Benchmark for NaC4O3N2H4Br (C2/c)

Volume: expt.: 11.88 Å³/atom (298 K, diffraction) | calculated: r²SCAN 11.75 Å³/atom; r2SCAN+rVV10 11.25 Å³/atom